{"formula": "Fe-Co-Pt-Pd compound Fe9CoPtPd", "sg": "Pm, monoclinic", "case": "[001] axis strained uniaxially by +0.8%", "xc": "DFT-PBEsol", "volume per atom [Å³ per atom]": 12.0}
{"formula": "gallium scandium nitride (GaSc3N4)", "sg": "Pmmm, orthorhombic", "xc": "rSCAN", "volume per atom [Å³ per atom]": 11.0}
{"formula": "strontium manganese platinum oxide (SrMn3Pt4O12)", "sg": "Im-3, cubic", "xc": "PBE+U", "volume per atom [Å³ per atom]": 11.7}
{"formula": "lead bismuth tantalum oxide (Pb2BiTaO6)", "sg": "P4/mmm, tetragonal", "xc": "MACE-MPA-0 (machine-learned potential)", "volume per atom [Å³ per atom]": 15.6}
{"formula": "lanthanum tantalum oxide (LaTa3O9)", "sg": "C2/m, monoclinic", "experiment": "LaTa3O9 (Pnma): volume 12.11 Å³/atom (diffraction)", "xc": "SevenNet-0 (machine-learned potential)", "volume per atom [Å³ per atom]": 14.4}
{"formula": "calcium cadmium zinc antimonide (CaCdZnSb2)", "sg": "P3m1, trigonal", "case": "biaxially strained by -1% in the (0001) plane", "xc": "DFT-PBE", "volume per atom [Å³ per atom]": 27.7}
{"formula": "beta-HgCu2I4", "sg": "I-42m, tetragonal", "case": "[110] axis strained uniaxially by +1.2%", "experiment": "unstrained HgCu2I4 (I-42m): volume 32.45 Å³/atom (diffraction)", "xc": "GFN1-xTB (tight binding)", "volume per atom [Å³ per atom]": 33.7}
{"formula": "tetragonal WO3", "sg": "P4/nmm, tetragonal", "experiment": "volume 13.83 Å³/atom (diffraction)", "xc": "AM05", "volume per atom [Å³ per atom]": 14.0}